Calculated properties

At the PBEsol level, LaPd₂As₂ [I4/mmm] shows a speed of sound for longitudinal waves of 4.47 km s⁻¹, a shear-wave speed of 2.21 km s⁻¹ and a T_D of 276 K. Experimentally, LaPd2As2 (I4/mmm) has a Debye temperature of 261 K (ThCr2Si2 type, collapsed tetragonal, calorimetric).

According to HSE06+D3, α-elemental chromium has an atomic volume of 13.4 Å3/atom. Experiment gives it a volume of 11.99 Å³/atom (diffraction).